Calculated properties

Lu₂FeCoC₂ [Pmmm], -1.2% biaxial strain in the (100) plane by DFT-PBEsol -> volume 13.5 Å³ per atom
LiFeNbO₄ [Imma], +1.2% uniaxial strain along [100] by PET-OMat-S (machine-learned potential) -> volume 12.1 Å³ per atom
In₃As₂Sb [I-4m2] by DFT (LDA) -> volume 29.5 Å³ per atom
CuCoS₂ [R-3m] by DFT-PBEsol -> volume 15.5 Å³ per atom
Ir₃Ni₅Ge₂Si₆ [Pm], -2% biaxial strain in the (001) plane by PET-OMat-S (machine-learned potential) -> volume 13.3 Å³ per atom
3C-SiC [F-43m], +2% biaxial strain in the (111) plane by DFT-PBE -> volume 10.9 Å³ per atom [experiment: unstrained SiC (F-43m): volume = 10.35 Å³/atom (diffraction)]
FeSe [P6₃mc] by rev-vdW-DF2 -> volume 16.2 Å³ per atom [experiment: FeSe (P4/nmm): volume = 19.66 Å³/atom (295 K, diffraction)]
WS3 [P6/mmm] by SevenNet-0 (machine-learned potential) -> volume 27.2 Å³ per atom
CsCl-type ScCu by PET-OMAD-S (machine-learned potential) -> volume 16.5 Å³ per atom [experiment: volume = 17.26 Å³/atom (diffraction)]
L12 NbRu3 [Pm-3m], at 2.5 GPa by DFT-PBEsol -> volume 14.1 Å³ per atom
HfO₂ [P4₂/nmc] by DFT-PBEsol -> volume 10.8 Å³ per atom [experiment: HfO2 (P21/c): volume = 11.53 Å³/atom (diffraction)]
Ti₄Co₇Ge₃Si₃ [R3m] by DFT-PBEsol -> volume 12.3 Å³ per atom
Rb₂AgMnF₆ [Fm-3m] by DFT-PBEsol -> volume 15.7 Å³ per atom
SnGeSi10 [Cm], -1.2% biaxial strain in the (010) plane by DFT-PBE -> volume 21.4 Å³ per atom
CaFeTaO₅ [C2/c] by PBE+U -> volume 13.8 Å³ per atom
B20 CoSi, -3% biaxial strain in the (001) plane by PET-OMat-S+D3(BJ) (machine-learned potential) -> volume 10.1 Å³ per atom
Sc₃AlN₄ [Pmmm] by AM05 -> volume 10.5 Å³ per atom
ZnCdO₂ [Cm] by PET-OMAD-S (machine-learned potential) -> volume 13.8 Å³ per atom
CuPt-ordered InGaSb₂ [R3m], +2% biaxial strain in the (0001) plane by PET-OMat-S (machine-learned potential) -> volume 34.3 Å³ per atom
TiMo₃N₂ [Imm2], +2% biaxial strain in the (001) plane by DFT-PBE -> volume 12.3 Å³ per atom
SrRuO₃ [Imma] by PET-OMat-S (machine-learned potential) -> volume 12.4 Å³ per atom [experiment: SrRuO3 (Pnma): volume = 12.08 Å³/atom (diffraction)]
wurtzite GaN by GFN1-xTB (tight binding) -> volume 13.0 Å³ per atom [experiment: volume = 11.52 Å³/atom (diffraction)]
SnSSe [C2] by DFT-PBEsol -> volume 24.8 Å³ per atom
Mo3ReS8 [P-6m2] by GFN1-xTB (tight binding) (remark: doubtful: it relaxed to a cell whose proportions differ from the given one's by over 8%) -> volume 17.7 Å³ per atom
Sr₂ZrSnO₆ [P4/mmm] by MACE-MPA-0 (machine-learned potential) -> volume 14.3 Å³ per atom
In₆WO₁₂ [R-3], +1% uniaxial strain along [11-20] by DFT-r2SCAN -> volume 12.4 Å³ per atom [experiment: unstrained In6WO12 (R-3): volume = 12.19 Å³/atom (diffraction)]
VZn₃ [Pm-3m] by SevenNet-l3i5 (machine-learned potential) -> volume 14.1 Å³ per atom [experiment: volume = 14.24 Å³/atom (diffraction)]
TiN [I4/mmm], at 10 GPa by PET-OMat-S (machine-learned potential) -> volume 9.3 Å³ per atom [experiment: TiN (Fm-3m) at ambient pressure: volume = 9.51 Å³/atom (diffraction)]
orthorhombic W₂C by WC -> volume 12.4 Å³ per atom
Heusler Ni₂MnSb by SevenNet-0 (machine-learned potential) -> volume 13.8 Å³ per atom [experiment: volume = 13.50 Å³/atom (diffraction)]
ZrTi₂Cr₂N₅ [R3m] by SevenNet-l3i5 (machine-learned potential) -> volume 9.7 Å³ per atom
Cd₄SSeTe₂ [P3m1] by revPBE -> volume 33.0 Å³ per atom